Crystal; Symmetry; Theory; Shear modulus [GPa]; Young's modulus [GPa]; expt.
LaRh3B2; No. 191; DFT (r2SCAN); 97; 253; -
C49 HfSi2; No. 63; DFT-PBEsol; 102; 246; -
L12 ScAl3; -; DFT (r2SCAN); 80; 186; shear modulus 68 GPa, Young's modulus 166 GPa (L1_2, 298 K)
Co4Ga3Ge; Im-3m; DFT (r2SCAN); 85; 221; -
VFeAs2; No. 11; DFT (r2SCAN); 75; 178; -
MgGa2SnN4; No. 7; DFT (r2SCAN); 86; 220; -
RuCu2Zn5; No. 139; DFT (r2SCAN); 54; 145; -
TlCuZrSe3; No. 63; DFT (r2SCAN); 23; 58; -